[r2SCAN meta-GGA] IrSbTe in Pca2_1, #29 (remark: doubtful): hole conductivity effective mass (directional harmonic mean) = 0.292 m₀
[r2SCAN meta-GGA] Y2Na2S2TeSe in Amm2, #38: average nearest-neighbor distance around Te (CN = 7) = 3.139 Å
[HSE06 hybrid DFT] CdHg2BeTe4 in I-4, #82: mean atomic volume = 31 Å^3/atom
[r2SCAN meta-GGA] Sc6SiGeC2 in Fm-3m, -0.8% biaxial strain in the (001) plane (remark: without LO-TO splitting): top zone-centre optical mode = 604 1/cm
[DFT (PBEsol)] alpha-Sn in Fd-3m, +1% biaxial strain in the (110) plane: near-Fermi-level density of states (DOS, window half-width ≈ 0.2 eV) = 0.079 states/eV per atom, energy relative to the unstrained structure = 1.562 meV per atom, average in-plane stress (tensile positive) = 0.749 GPa
[WC] Zr4CoAg in P4/mmm, #123 (remark: doubtful: it includes the strain energy of another functional's geometry): ΔEf = -0.1 eV atom⁻¹
[PET-MAD-S 1.6 (machine-learned potential)] Rb3KS2 in P-4m2: mean atomic volume = 38 Å^3/atom
[HSE06 hybrid DFT] NaRa2O6I in Fm-3m, #225: lowest ω_opt(Γ) (< 0 if imaginary) = 83.75 1/cm
[HISS] LaZn2 in P6/mmm, #191: calculated Eg = 0.0 eV
[HSE06 hybrid DFT] Y2In2BN5 in R-3m, #166: mean atomic volume = 12 Å^3/atom
[TM] Bi2O2Se in I4/mmm, #139: mean atomic volume = 18 Å^3/atom; vs experiment: volume 18.49 Å³/atom (diffraction)
[AM05] AgRbBi2S4 in C2, #5: mean atomic volume = 29 Å^3/atom
[DFT (PBEsol)] MgSeO4 in Cmcm: ΔEf = -1.5 eV atom⁻¹; vs experiment: MgSeO4 (phase not stated): formation enthalpy -968.51 kJ/mol (298 K)
[DFT-LDA] SiP in I4mm, #107: in-plane ρ0 × λ (⊥ c) = 7.368 10⁻¹⁶ Ω m², ρλ product along [001] = 52.27 10⁻¹⁶ Ω m²
[HSE06 hybrid DFT] AlB2-type ScB2 in P6/mmm (remark: doubtful: it includes the strain energy of another functional's geometry): ΔEf = -0.9 eV atom⁻¹; vs experiment: formation enthalpy -307 kJ/mol, or -1.06 eV/atom (298 K, solute-solvent drop calorimetry)
[PET-MAD-S 1.6 (machine-learned potential)] Ag3Al5 in Pmm2, #25: bulk modulus B0 = 95 GPa
[PET-OMat-S (machine-learned potential)] BaFe2SbAs in I4mm: lowest ω_opt(Γ) (< 0 if imaginary) = 86.61 1/cm
[DFT (PBEsol)] GaTeS in Cmcm, #63, at 4.5 GPa: lowest ω_opt(Γ) (< 0 if imaginary) = -108.2 1/cm
[DFT (PBEsol)] NbTiAl10 in P312, #149: calculated Eg = 0.0 eV
[rSCAN] YSc2AlN4 in Cmmm, #65, +1.2% equibiaxial strain in (010): mean atomic volume = 12 Å^3/atom
[r2SCAN meta-GGA] CuBiW2O8 in P1, -1% biaxial strain in the (001) plane (remark: without LO-TO splitting): top zone-centre optical mode = 894 1/cm
[PET-MAD-S 1.6 (machine-learned potential)] InAl3SbAs3 in P3m1, #156: Hill shear modulus = 32.05 GPa, Hill Young's modulus EH = 81.76 GPa, second-order elastic constant C11 = 105.9 GPa, second-order elastic constant C12 = 42.23 GPa, second-order elastic constant C13 = 30.13 GPa, second-order elastic constant C33 = 130.0 GPa
[r2SCAN meta-GGA] Ca3Si5 in P-62m, #189: mean atomic volume = 22 Å^3/atom
[HSE06 hybrid DFT] NaGdSe2 in R-3m, #166: mean atomic volume = 26 Å^3/atom